Computed values

- LaNiC₂ (No. 38): WC E_form -0.31 eV atom⁻¹
- TaWCr₂P₄ (No. 38): PET-OMat-S (machine-learned potential) (remark: without LO-TO splitting) maximum zone-center phonon frequency (no LO-TO splitting) 416 1/cm
- In₄AlN₃Sb₂ (No. 160): LAK (remark: doubtful) DOS within ~0.2 eV of EF 0.197 states/eV per atom
- Li2BiVO6 (P4/m): WC (remark: doubtful: it includes the strain energy of another functional's geometry) E_form -1.55 eV atom⁻¹
- V₂Te₃ (No. 148), +1% biaxial strain in the (0001) plane: optB86b-vdW DOS within ~0.2 eV of EF 1.024 states/eV per atom, DOS spin polarization near EF 88.13 %, maximum site-projected spin moment 2.051 μ_B
- AlSb (No. 63): PET-MAD-S 1.6 (machine-learned potential) volume per atom 24.5 A^3/atom [experiment: AlSb (F-43m): volume 28.86 Å³/atom (diffraction)]
- TiSe (P63/mmc): r2SCAN+rVV10 volume per atom 17.0 A^3/atom [experiment: volume 17.06 Å³/atom (diffraction)]
- CdMnTe₂ (No. 65): PBE+rVV10L+U maximum site-projected spin moment 4.524 μ_B